Computed values

We ran PET-MAD-S 1.6 (machine-learned potential) on Al<sub>3</sub>PAsSb (P3m1, trigonal) (remark: without LO-TO splitting) and found that its highest Γ-point phonon frequency is 415 cm-1.

We ran PBE on Zn5Se2Te3 (I-4m2) (remark: without LO-TO splitting) and found that its highest Γ-point phonon frequency is 211 cm-1.

We ran rVV10 on GaB2N3 (Fmm2) (remark: without LO-TO splitting) and found that its highest Γ-point phonon frequency is 1184 cm-1.

We ran GFN1-xTB (tight binding) on 4H-Ge (remark: without LO-TO splitting) and found that its highest Γ-point phonon frequency is 228 cm-1. Experiment gives Ge (diamond, Fd-3m) a highest zone-centre phonon of 300.7 cm⁻¹ (single crystal, 298 K, Raman scattering).

We ran PBEsol on ScInYGaN<sub>4</sub> (P2/m, monoclinic) (remark: without LO-TO splitting) and found that its highest Γ-point phonon frequency is 622 cm-1.

When ordered Ga<sub>0.75</sub>Al<sub>0.25</sub>As (Amm2, orthorhombic) (strained +4.5% in shear between [100] and [010]) is calculated with PBEsol (remark: without LO-TO splitting), the highest Γ-point phonon frequency is 361 cm-1.

We ran MACE-MPA-0 (machine-learned potential) on Fe<sub>3</sub>Co<sub>5</sub> (Pm, monoclinic) (remark: doubtful; without LO-TO splitting) and found that its highest Γ-point phonon frequency is 290 cm-1.

We ran MACE-MPA-0 (machine-learned potential) on KScPBr (R3m, rhombohedral) (remark: without LO-TO splitting) and found that its highest Γ-point phonon frequency is 279 cm-1.

We ran LDA on zinc-blende SiGe (F-43m) (+1.2% biaxial strain in the (110) plane) (remark: without LO-TO splitting) and found that its highest Γ-point phonon frequency is 412 cm-1. When Si0.5Ge0.5 (diamond-type random alloy, Fd-3m) is measured, the highest zone-centre phonon is 490 cm⁻¹ (film, 300 K, Raman scattering).

We ran PBEsol on LaAs (Fm-3m, cubic) (cell parameters taken from LaP) (remark: without LO-TO splitting) and found that its highest Γ-point phonon frequency is 149 cm-1.

We ran MACE-MPA-0 (machine-learned potential) on AuZnAl (F-43m, cubic) (cell parameters taken from PtZnAl) (remark: without LO-TO splitting) and found that its highest Γ-point phonon frequency is 251 cm-1.

We ran PBE on rock-salt TiN (Fm-3m) (+3% uniaxial strain along [001], other dimensions held) (remark: without LO-TO splitting) and found that its highest Γ-point phonon frequency is 497 cm-1.

We ran SevenNet-0 (machine-learned potential) on InAlS<sub>3</sub> (R-3, rhombohedral) (remark: without LO-TO splitting) and found that its highest Γ-point phonon frequency is 341 cm-1.

We ran MACE-MPA-0 (machine-learned potential) on SrAl<sub>2</sub>NbO<sub>6</sub> (P-3m1, trigonal) (remark: without LO-TO splitting) and found that its highest Γ-point phonon frequency is 921 cm-1.

When ZnTe (P6<sub>3</sub>mc, hexagonal) is calculated with PBE (remark: without LO-TO splitting), the highest Γ-point phonon frequency is 200 cm-1. Experiment gives ZnTe (F-43m) a highest zone-centre phonon of 176.8 cm⁻¹ (inelastic neutron scattering at room temperature).

We ran MACE-MPA-0 (machine-learned potential) on Cu<sub>4</sub>Sn<sub>2</sub>SiGeO<sub>12</sub> (R3, rhombohedral) (remark: without LO-TO splitting) and found that its highest Γ-point phonon frequency is 648 cm-1.

When TaHfC (P3m1) is calculated with MACE-MPA-0 (machine-learned potential) (remark: without LO-TO splitting), the highest Γ-point phonon frequency is 474 cm-1.

When B<sub>2</sub>AlSb<sub>3</sub> (Imm2, orthorhombic) is calculated with MACE-MPA-0 (machine-learned potential) (remark: without LO-TO splitting), the highest Γ-point phonon frequency is 438 cm-1.

We ran MACE-MPA-0 (machine-learned potential) on FeNiB (Cm, monoclinic) (remark: without LO-TO splitting) and found that its highest Γ-point phonon frequency is 520 cm-1.

We ran Stillinger-Weber (force field) on ZnHgSSe (R3m, rhombohedral) (remark: without LO-TO splitting) and found that its highest Γ-point phonon frequency is 408 cm-1.

When ordered Mg<sub>0.5</sub>Zn<sub>0.5</sub>Te (R3m, rhombohedral) is calculated with PBE (remark: without LO-TO splitting), the highest Γ-point phonon frequency is 254 cm-1.

When CsCl-type SrCd is calculated with SevenNet-l3i5 (machine-learned potential) (remark: without LO-TO splitting), the highest Γ-point phonon frequency is 73 cm-1.

When fluorite-type CoSi<sub>2</sub> (Fm-3m, cubic) (uniaxial [111] strain of -3%) is calculated with PW91 (remark: without LO-TO splitting), the highest Γ-point phonon frequency is 355 cm-1.

When ordered In<sub>0.5</sub>Ga<sub>0.5</sub>As (P3m1, trigonal) is calculated with PBEsol (remark: without LO-TO splitting), the highest Γ-point phonon frequency is 244 cm-1.